Calculated properties

formula  space group  case  functional  remark  result  lab value
Mg3In2Ga  -  (010) film, about 14 Å thick ({110} on the underlying tetragonal axes), with Ge for the outermost Ga  DFT-PBEsol  -  average nearest-neighbor distance 2.943 angstrom; thickness between the outermost atoms 11.61 angstrom; d$_{NN}$ between a substituted site and the rest of the film 2.847 angstrom  -
Cr  Pm-3n  Mg substituting for Cr (12-fold site), 12.5% Mg  DFT-r2SCAN  doubtful  relative change in volume per atom 6.298 %  -
(0001) Ir$_{2}$Rh surface  P-3m1, trigonal  d$_{slab}$ = 6.6 Å  TM  -  DOS near E$_{F}$ (about ±0.2 eV) 1.413 states/eV per atom  -
(110) MnP-type PdSn surface  -  d$_{slab}$ = 8.3 Å  DFT-PBEsol  -  DOS near E$_{F}$ (about ±0.2 eV) 0.458 states/eV per atom  -
InAl5N5As  P3m1  -  DFT (LDA)  -  DOS near E$_{F}$ (about ±0.4 eV) 0.122 states/eV per atom  -
NaPoSe2  I41/amd  (101) surface, 10.7 Å film  DFT-r2SCAN  -  γ$_{surf}$ 0.23 J m⁻²  -
Ta5NbRh2  P-4m2  neutral Ta-on-Rh antisite, 32-atom cell, from the pure elements  DFT-r2SCAN  -  formation energy 1.38 eV  -
Ga$_{2}$LiRh  Fm-3m, cubic  Fe incorporated on the Rh sublattice, 1 out of 8  DFT-PBEsol  -  substitution energy E$_{sub}$ 1.46 eV  -
(11-20) CSi$_{3}$ surface  P-6m2, hexagonal  d$_{slab}$ = 6.8 Å  DFT-HSE06  doubtful: it includes the strain energy of another functional's geometry  γ$_{surf}$ 0.45 J m⁻²  -
Ag$_{3}$LiLu$_{4}$Te$_{8}$  P-3m1, trigonal  -  SCAN+rVV10  -  computed band gap 0.78 eV  -
ordered Hf$_{0.2}$Zr$_{0.7}$Ti$_{0.1}$Zn  I4mm, tetragonal  -  DFT-HSE06  -  computed band gap 0.00 eV  -
PdNi2Ge4  R-3m  neutral Ge vacancy (6-fold site), 28-atom cell, from the pure elements  MACE-MPA-0 (machine-learned potential)  -  formation energy 1.70 eV  -
(0001) CoRu$_{2}$ surface  P-3m1, trigonal  d$_{slab}$ = 12.6 Å  optB88-vdW  -  work function 5.21 eV  -
(11-20) CdS surface  R3m, rhombohedral  d$_{slab}$ = 10.3 Å  HSE12s  -  electron affinity χ 3.96 eV  CdS (P63mc): electron affinity 4.5 eV
Cu$_{2}$I$_{3}$  Cc, monoclinic  -  DFT-r2SCAN  -  computed band gap 0.00 eV  -
(10-11) rhombohedral FHoO surface  -  d$_{slab}$ = 9.7 Å  DFT-PBEsol  doubtful  computed band gap 0.41 eV  -
ordered W$_{0.4}$Mo$_{0.6}$S$_{2}$  Cm, monoclinic  -  HSE06+D3(BJ)  -  computed band gap 1.43 eV  W0.4Mo0.6S2 (alloy, P63/mmc): optical gap 1.83 eV (film, 5.2 nm, A exciton peak in optical transmission)
ordered LaAs$_{0.8}$Sb$_{0.2}$  Immm, orthorhombic  Ge incorporated on the As sublattice (site 1 of 2), 1 out of 12  PET-OMat-S (machine-learned potential)  -  substitution energy E$_{sub}$ 1.88 eV  -
InAl3P2Sb2  P3m1  (11-20) surface, 4.2 Å film  DFT (LDA)  -  valence band maximum below the vacuum level 5.64 eV  -
Cr2Si2O7  C2/m  Ni substituting for Cr, 1 in 6  r2SCAN+rVV10  not the ground state  net spin magnetisation per cell 16 Bohr magnetons; maximum local spin moment 2.499 Bohr magnetons  -
(100) K$_{2}$MgSnTe$_{4}$ surface  I-42m, tetragonal  d$_{slab}$ = 17.1 Å  PET-OMat-S+D3(BJ) (machine-learned potential)  -  γ$_{surf}$ 0.33 J m⁻²  -
Ag$_{3}$Bi$_{8}$Ca$_{4}$  P-4m2, tetragonal  neutral antisite Bi on the Ag sublattice (site 2 of 3), calculated in a cell of 30 atoms  DFT-r2SCAN  -  DOS near E$_{F}$ (about ±0.4 eV) 0.536 states/eV per atom  -
Au$_{2}$Ge$_{2}$La  I4/mmm, tetragonal  Ni incorporated on the Au sublattice, 1 out of 10  r2SCAN+rVV10  -  substitution energy E$_{sub}$ -0.11 eV  -
(100) IrPtSi$_{2}$Y surface  P4/nmm, tetragonal  d$_{slab}$ = 4.1 Å  HSE12  -  computed band gap 0.00 eV  -
gamma-CuTi-type AgTi  -  Ni incorporated on the Ag sublattice, Ni doping level: 6.25%  HSEsol  -  DOS near E$_{F}$ (about ±0.4 eV) 0.300 states/eV per atom  -
HfSiW  Pnma, orthorhombic  -  r2SCAN+SOC  -  DOS near E$_{F}$ (about ±0.4 eV) 0.348 states/eV per atom  -
F$_{4}$Rb$_{2}$V  I4/mmm, tetragonal  -  DD-PBE0  -  computed widest band gap in the vicinity of the Fermi level 5.752 eV; computed ε(lowest unoccupied) − ε(highest occupied) 5.752 eV; maximum local spin moment 2.459 Bohr magnetons  -
YPt9Ga2  P4/mmm  neutral Ga vacancy, 24-atom cell  vdW-DF2  -  DOS near E$_{F}$ (about ±0.4 eV) 0.695 states/eV per atom  -
Nb$_{2}$SnTi  F-43m, cubic  -  MACE-MPA-0 (machine-learned potential)  -  min. optical phonon freq. at Γ (imag. as negative) 143.8 1/cm  -
ordered Sc$_{3}$AsTe$_{1.5}$Se$_{0.5}$  C2/m, monoclinic  neutral Sc vacancy (next to 1 As, 2 Se and 3 Te), supercell size: 36 atoms, reference: pure elements  DFT (LDA)  doubtful: it includes the strain energy of another functional's geometry  formation energy 1.65 eV  -
Pd20Te7  R-3  -  r2SCAN+SOC  doubtful: it includes the strain energy of another functional's geometry  heat of formation -0.28 eV per atom  -
In$_{2}$MgO$_{6}$V  R3, rhombohedral  neutral O vacancy (4-fold site), calculated in a cell of 40 atoms  DFT-r2SCAN  doubtful: the cells may differ in a second way, such as a distortion that only some of them made, so their differences needn't come from the stated change  DOS near E$_{F}$ (about ±0.4 eV) 0.072 states/eV per atom  -